According to r²SCAN, Rb2BaO2 (P2_1/c, no. 14) has a net magnetic moment μ of 0.00 Bohr magnetons per atom.
According to Boltzmann equation in the hybrid HSE06, Sc3AsTe3 (P2_1/m, no. 11) (remark: without scattering by electrons) has a HSE06 Boltzmann-transport lattice thermal conductivity anisotropy (highest/lowest direction) at 300 K of 2.04, a lowest principal lattice thermal conductivity (LTC) at 300 K from an HSE06 phonon BTE calculation of 2.63 W/m·K and a κ_l,avg (HSE06, T = 300 K) of 3.66 W/m·K.
According to r²SCAN, Ag2CdGeS4(110) (Pmn2_1, no. 31) has a surface energy γ of 0.28 J m⁻².
According to r2SCAN+rVV10, harmonic, Tl2CdSiTe4 (I-42m, no. 121) (element: Tl) has a one-dimensional root-mean-square displacement of thallium at 298 K from r2SCAN of 0.207 Å.
At the HSE level, Ba2InSbSe5 (Cmc2_1, no. 36) shows a computed band gap of 1.51 eV. Experiment gives it an optical gap of 1.92 eV (at an unstated temperature).
At the r2SCAN+rVV10 level, BaBS3 (P2_1/c, no. 14) shows a formation energy of -1.28 eV/atom.
At the vdW-DF-cx level, Ruddlesden-Popper Ba2RuO4 shows a density ρ of 7.02 g/cc, a ΔE vs. competing phases of -23 meV atom⁻¹ and a DOS at the Fermi level of 0.50 per eV per atom.
At the r²SCAN level, Sc5SbTe4 (R-3m, no. 166) shows a formation energy of -1.31 eV/atom.
At the r²SCAN level, Sc3Se4 (Cmmm, no. 65) shows an electron-phonon resistivity at 300 K of 27.8 uOhm cm.
At the r²SCAN level, ScNiGe(201) (Pnma, no. 62) (spin polarization neglected) shows a work function φ of 3.78 eV.
At the r²SCAN level, KBa2Nb3O9(01-12) (P-3m1, no. 164) shows a surface energy γ of 1.19 J m⁻².
According to r2SCAN+DMFT at 600 K, NbV2O7 (Pa-3, no. 205) (remark: with mostly assumed scattering) has a paramagnetic DMFT electronic thermal conductivity at 600 K of 3.6 W/m·K.